Volume, by material and method

### BaSnGe3O9 (P-6c2)
| source | value | notes |
|---|---|---|
| expt. | 15.04 Å³/atom | diffraction |
| r²SCAN+rVV10 | 15.14 Å³/atom | calculated |
| MACE-MPA-0 (machine-learned potential) | 15.82 Å³/atom | calculated |
| GGA-PBEsol | 15.32 Å³/atom | calculated |

### SbO(PO4) (C2/c)
| source | value | notes |
|---|---|---|
| expt. | 12.35 Å³/atom | diffraction |
| HSE | 12.51 Å³/atom | calculated |
| LDA | 12.17 Å³/atom | calculated |
| r²SCAN | 12.46 Å³/atom | calculated |

### C5H9NO2PbS (P21)
| source | value | notes |
|---|---|---|
| expt. | 9.93 Å³/atom | 123 K, diffraction |
| r²SCAN+rVV10 | 9.67 Å³/atom | calculated |

### Sr2Ir(OH)8 (P21/c)
| source | value | notes |
|---|---|---|
| expt. | 9.55 Å³/atom | 296 K, diffraction |
| r²SCAN | 9.5 Å³/atom | calculated |

### BaZnSnS4 (Fdd2)
| source | value | notes |
|---|---|---|
| expt. | 26.78 Å³/atom | diffraction |
| r²SCAN+rVV10 | 26.5 Å³/atom | calculated |
| r²SCAN | 27.12 Å³/atom | calculated |

### Gd2TeO6 (P212121)
| source | value | notes |
|---|---|---|
| expt. | 13.61 Å³/atom | diffraction |
| r²SCAN | 13.67 Å³/atom | calculated |
| HSE | 13.66 Å³/atom | calculated |

### (NH4)2Si(NH3)S3·2NH3 (P-1)
| source | value | notes |
|---|---|---|
| expt. | 10.36 Å³/atom | 123 K, diffraction |
| r²SCAN+rVV10 | 9.87 Å³/atom | calculated |

### C14H8Hg2I4S6 (P-1)
| source | value | notes |
|---|---|---|
| expt. | 17.91 Å³/atom | 100 K, diffraction |
| rVV10 | 17.89 Å³/atom | calculated |
| r²SCAN+D3(BJ) | 18.06 Å³/atom | calculated |
| PET-OMat-S+D3(BJ) (machine-learned potential) | 17.74 Å³/atom | calculated |

### K2MnS2 (Ibam)
| source | value | notes |
|---|---|---|
| expt. | 27.06 Å³/atom | diffraction |
| r²SCAN | 26.68 Å³/atom | calculated |
| HSE | 27.31 Å³/atom | calculated |
| GGA-PBE | 26.79 Å³/atom | calculated |

### C18F16 (P-1)
| source | value | notes |
|---|---|---|
| expt. | 13.07 Å³/atom | 293 K, diffraction |
| r²SCAN+rVV10 | 11.83 Å³/atom | calculated |

### YbCu3Fe4O12 (Im-3)
| source | value | notes |
|---|---|---|
| expt. | 9.75 Å³/atom | 300 K, diffraction |
| r²SCAN+U | 9.95 Å³/atom | calculated |

### Ho(TeO3)Cl (Pnma)
| source | value | notes |
|---|---|---|
| expt. | 19.18 Å³/atom | diffraction |
| r²SCAN+rVV10 | 18.79 Å³/atom | calculated |
| r²SCAN | 19.28 Å³/atom | calculated |